Computed values

PET-OMAD-S (machine-learned potential) predicts that Zn3V [Pm-3m] (remark: without LO-TO splitting) has a highest phonon wavenumber at q = 0 (without LO–TO splitting) of 276 cm⁻¹.
PET-OMat-S (machine-learned potential) gives NbSi2C3 [Imm2] a formation enthalpy of 0.1 eV per atom.
DFT-r2SCAN gives AlB2-type manganese diboride a lattice parameter a of 3.005 Å, a lattice parameter c of 3.020 Å, a volumetric mass density of 5.381 g/cm^3 and a mean nearest-neighbour distance of 1.923 Å. Experimentally, it has a = 3.008 Å (C32) and a density of 5.3 g/cm³ (hexagonal, 298 K).
DFT (LDA) gives ZnBeGe2P2As2 [P1] (remark: doubtful) an effective mass of electrons of 0.22 m₀.
DFT-HSE06 gives GaAl3N4 [P-4m2] (+2% biaxial strain in the (100) plane, other dimensions held) a theoretical smallest direct gap of 4.325 eV. Experiment gives GaAl3N4 (alloy, P63mc) a band gap of 5.2 eV (film, doped, 295 K, photoluminescence).
DFT-HSE06 gives YScIrZn [F-43m] an average volume per atom of 19 A^3/atom.
DFT-r2SCAN predicts that Nb3Mo5 [P4/mmm] has an e-ph resistivity at 300 K (I ∥ ab) of 4.030 uOhm cm, a c-axis ρ_e-ph at 300 K of 5.441 uOhm cm, a λ_e-ph of 0.211 and a 300 K electron mean free path of 21.18 nm.
PET-MAD-S 1.6 (machine-learned potential) gives Pb4Mg3S7 [R-3m] (+0.75% strain applied along the [0001] axis) an average volume per atom of 23 A^3/atom.
MACE-MPA-0 (machine-learned potential) gives La2Ba2O2S3 [C2/m] a formation enthalpy of -2.6 eV per atom.
DFT-PBEsol gives ScBaSe2F [P4/mmm] (remark: doubtful) a static relative permittivity of 24.
DFT (LDA) predicts that B2 iron monosilicide (remark: doubtful: the average over energy may be far from the value at the Fermi level itself, and can even change the other way) has a N(E) within ~0.2 eV of E_F of 0.370 states/eV per atom.
WC gives InCuAuHf [F-43m] a formation enthalpy of -0.3 eV per atom.
rVV10 predicts that ordered WSe1.25Te0.75 [P3m1] (+1% strain applied along the [1-100] axis) (remark: without LO-TO splitting) has a highest phonon wavenumber at q = 0 (without LO–TO splitting) of 279 cm⁻¹.
WC predicts that HfTe [P-6m2] (under 8 GPa pressure) has a N(E) within ~0.2 eV of E_F of 0.116 states/eV per atom.
DFT-r2SCAN gives Zn3PbTe4 [P-43m] an average volume per atom of 33 A^3/atom.
SOGGA predicts that AuSn2 [R-3m] (+2.25% shear strain between [11-20] and [0001]) has a minimum optical phonon frequency ω_min at the Γ point (imaginary modes negative) of 102.9 cm⁻¹.
DFT-HSE06 predicts that Ca2BaI4Br2 [C2] has a theoretical bandgap energy of 5.1 eV.
WC gives Zn3BeTe4 [I-42m] (ε_biax = +1% in the (001) plane) an E(ε) − E(0) of 1.018 meV per atom and an average in-plane stress (tensile positive) of 0.731 GPa.
SevenNet-0 (machine-learned potential) predicts that TaNbW2C2 [Pm] (remark: without LO-TO splitting) has a highest phonon wavenumber at q = 0 (without LO–TO splitting) of 616 cm⁻¹.
DFT-r2SCAN gives AgRuHfY [P4mm] an average volume per atom of 20 A^3/atom.
rSCAN gives NaBrF2 [P6_3/mmc] a formation enthalpy of -1.8 eV per atom.
DFT-PBEsol gives ZrCoCuZn [F-43m] a N(E) within ~0.2 eV of E_F of 0.828 states/eV per atom, an average band velocity magnitude at E_F of 3.258 10⁵ m/s, a spin polarization near E_F of 2.71 %, a G_VRH of 34.94 GPa, an isotropic Young's modulus in the Voigt–Reuss–Hill (VRH) scheme of 97.41 GPa and a c11 of 181.1 GPa.
PET-OMat-S (machine-learned potential) gives AlW2 [I4/mcm] a formation enthalpy of 0.2 eV per atom.
Hartree-Fock predicts that Be3Cd2S3Se2 [R3m] has a minimum optical phonon frequency ω_min at the Γ point (imaginary modes negative) of 36.10 cm⁻¹.